{"compound": "RuIrO5", "space_group": "P42/mnm", "method": "r²SCAN+rVV10", "remark": "the magnetic order is undecided", "maximum magnetic moment on an individual atom [Bohr magnetons]": 0.18, "net magnetization [T]": 0.00, "absolute value of the spin polarization at EF [%]": 0.00, "E(lowest non-FM order) − E(FM) [meV per magnetic atom]": -1}
{"compound": "FeMoO4", "space_group": "I41md", "method": "r²SCAN+U", "maximum magnetic moment on an individual atom [Bohr magnetons]": 3.97, "net magnetization [T]": 0.00, "E(lowest non-FM order) − E(FM) [meV per magnetic atom]": -105}
{"compound": "HfCo2Bi", "space_group": "Pmma", "method": "r²SCAN+rVV10", "remark": "the magnetic order is undecided", "maximum magnetic moment on an individual atom [Bohr magnetons]": 1.75, "net magnetization [T]": 0.36, "absolute value of the spin polarization at EF [%]": 36, "E(lowest non-FM order) − E(FM) [meV per magnetic atom]": 0.0}
{"compound": "monoclinic ScGa₂CrSe₆", "space_group": "Cm", "method": "r²SCAN+rVV10", "maximum magnetic moment on an individual atom [Bohr magnetons]": 2.93, "net magnetization [T]": 0.00, "E(lowest non-FM order) − E(FM) [meV per magnetic atom]": -9}
{"compound": "triclinic cuprous ferrite", "space_group": "P1̄", "method": "r²SCAN+U", "maximum magnetic moment on an individual atom [Bohr magnetons]": 3.73, "net magnetization [T]": 0.00, "expt.": "CuFeO2 (delafosite, R-3m): ordered moment = 4.4 μB (for Fe); CuFeO2 (delafossite, rhombohedral, R-3m): saturation moment per atom = 1.25 μB (powder, in a saturating field, 8 K, pulsed-field magnetization)"}
{"compound": "Ru2IrO5", "space_group": "Pmn21", "method": "r2SCAN meta-GGA", "maximum magnetic moment on an individual atom [Bohr magnetons]": 0.72, "net magnetization [T]": 0.00, "absolute value of the spin polarization at EF [%]": 0.00}
{"compound": "tetragonal TaMo₂O₆", "space_group": "P4₂nm", "method": "r²SCAN+U", "maximum magnetic moment on an individual atom [Bohr magnetons]": 1.69, "net magnetization [T]": 0.00}
{"compound": "tetragonal Ba₃Fe₄Zn₂As₄P₂", "space_group": "I4̄m2", "method": "r2SCAN meta-GGA", "maximum magnetic moment on an individual atom [Bohr magnetons]": 3.03, "net magnetization [T]": 0.00, "absolute value of the spin polarization at EF [%]": 0.00, "E(lowest non-FM order) − E(FM) [meV per magnetic atom]": -220}
{"compound": "triclinic Cs₂Cu₃AuF₁₁", "space_group": "P1", "method": "r²SCAN+U", "maximum magnetic moment on an individual atom [Bohr magnetons]": 0.81, "net magnetization [T]": 0.04, "E(lowest non-FM order) − E(FM) [meV per magnetic atom]": -25.2}
{"compound": "SrMoAs2", "space_group": "I-42d", "method": "r²SCAN+rVV10", "maximum magnetic moment on an individual atom [Bohr magnetons]": 1.47, "net magnetization [T]": 0.22, "absolute value of the spin polarization at EF [%]": 97, "E(lowest non-FM order) − E(FM) [meV per magnetic atom]": 61}
{"compound": "monoclinic Cu₃SnO₅", "space_group": "Cm", "method": "r²SCAN+rVV10", "maximum magnetic moment on an individual atom [Bohr magnetons]": 0.64, "net magnetization [T]": 0.00, "E(lowest non-FM order) − E(FM) [meV per magnetic atom]": -9}
{"compound": "triclinic Sc₃O₅", "space_group": "P1", "method": "r2SCAN meta-GGA", "remark": "the magnetic order is undecided", "maximum magnetic moment on an individual atom [Bohr magnetons]": 0.42, "net magnetization [T]": 0.02, "E(lowest non-FM order) − E(FM) [meV per magnetic atom]": 0.0}